Calculated properties

According to DFT (PBEsol), rhombohedral indium trifluoride (space group R-3c) (remark: without LO-TO splitting) has a highest phonon wavenumber at q = 0 (without LO–TO splitting) of 582 1/cm.

According to PBE+D3, tetragonal LaAlSi (space group I4_1md) (+2% biaxial strain in the (001) plane) (remark: without LO-TO splitting) has a highest phonon wavenumber at q = 0 (without LO–TO splitting) of 436 1/cm. Measurements on unstrained LaAlSi (body-centered tetragonal, LaPtGe-type, I41md) find a highest zone-centre phonon of 422 cm⁻¹ (single crystal, 300 K, polarized Raman spectroscopy).

According to Stillinger-Weber (force field), a two-dimensional (2D) nanosheet of molybdenum(IV) selenide (+2.4% uniaxial strain in its plane, at right angles to a shortest lattice vector, other dimensions held) (remark: without LO-TO splitting) has a highest phonon wavenumber at q = 0 (without LO–TO splitting) of 404 1/cm.

At the SevenNet-l3i5 (machine-learned potential) level, Hg2Zn2SSe3 (space group Pm) (remark: without LO-TO splitting) shows a highest phonon wavenumber at q = 0 (without LO–TO splitting) of 267 1/cm.

According to PBE+D3, tetragonal ordered Sn0.5Ge0.25Si0.25 (space group P-4m2) (remark: doubtful: the k-mesh, or the interpolation on it, may be too coarse; without LO-TO splitting) has a highest phonon wavenumber at q = 0 (without LO–TO splitting) of 315 1/cm.

According to PBE+D3(BJ), orthorhombic Sn3MgO4 (space group Amm2) (-0.8% biaxial strain in the (001) plane) (remark: without LO-TO splitting) has a highest phonon wavenumber at q = 0 (without LO–TO splitting) of 575 1/cm.

At the RPBE level, YScN2 (space group P4/mmm) (remark: without LO-TO splitting) shows a highest phonon wavenumber at q = 0 (without LO–TO splitting) of 509 1/cm.

According to SevenNet-l3i5 (machine-learned potential), tetragonal Hg4CdSeTe4 (space group I-4) (remark: without LO-TO splitting) has a highest phonon wavenumber at q = 0 (without LO–TO splitting) of 145 1/cm.